DFT results

| Compound | Symmetry | System | Method | Remark | Highest-frequency Γ mode without LO–TO splitting [1/cm] | experiment |
|---|---|---|---|---|---|---|
| Cs$_{2}$AgScF$_{6}$ | Fm-3m, #225 | - | GGA-PBEsol | without LO-TO splitting | 502 | - |
| SrFe$_{2}$HfO$_{6}$ | R3, #146 | - | MACE-MPA-0 (machine-learned potential) | without LO-TO splitting | 617 | - |
| CoNiGeSi | P2$_{1}$, #4 | - | PET-OMat-S (machine-learned potential) | without LO-TO splitting | 385 | - |
| CaAgAs | P-62m, #189 | +1.6% isotropic strain within the (0001) plane | r²SCAN | without LO-TO splitting | 229 | - |
| ordered PbZr$_{0.5}$Ti$_{0.5}$O$_{3}$ | I4mm, #107 | [001] axis strained by +2.4%, remaining dimensions unchanged | GGA-PBEsol | without LO-TO splitting | 784 | - |
| lonsdaleite Ge | - | +2.4% isotropic strain within the (0001) plane | GGA-PBEsol | without LO-TO splitting | 285 | unstrained Ge (4-layer polytype, P63/mmc): highest zone-centre phonon = 299 cm⁻¹ (powder, Raman) |
| B2 NbRu | Pm-3m, #221 | - | DFT-LDA | without LO-TO splitting | 131 | - |
| ordered Hf$_{0.5}$Zr$_{0.5}$Se$_{2}$ | P-3m1, #164 | +2.25% isotropic strain within the (0001) plane | PBE+D3(BJ) | without LO-TO splitting | 245 | - |
| FeSi-type RuSi | P213 | - | AM05 | without LO-TO splitting | 452 | - |
| La2Si2O7 | Fd-3m | -2.4% uniaxial strain along [001], other dimensions held | MACE-MPA-0+D3(BJ) (machine-learned potential) | without LO-TO splitting | 701 | - |
| LiBaP | P-62m, #189 | +1.6% isotropic strain within the (0001) plane | MACE-MPA-0 (machine-learned potential) | without LO-TO splitting | 256 | - |
| ordered Sn$_{0.4}$Si$_{0.6}$ | Cm, #8 | +2% isotropic strain within the (001) plane | SevenNet-0 (machine-learned potential) | without LO-TO splitting | 430 | - |
| Hf$_{2}$NbMoN$_{4}$ | P-6m2, #187 | - | PET-OMAD-S (machine-learned potential) | without LO-TO splitting | 618 | - |
| Ag$_{2}$Se | I4/mmm, #139 | +0.5% isotropic strain within the (001) plane | PET-OMat-S (machine-learned potential) | without LO-TO splitting | 75 | - |
| Al4SbAs3 | P-43m | - | GFN1-xTB (tight binding) | without LO-TO splitting | 363 | - |
| 1T-PtSe$_{2}$ | - | - | PBE+D3(BJ) | without LO-TO splitting | 216 | - |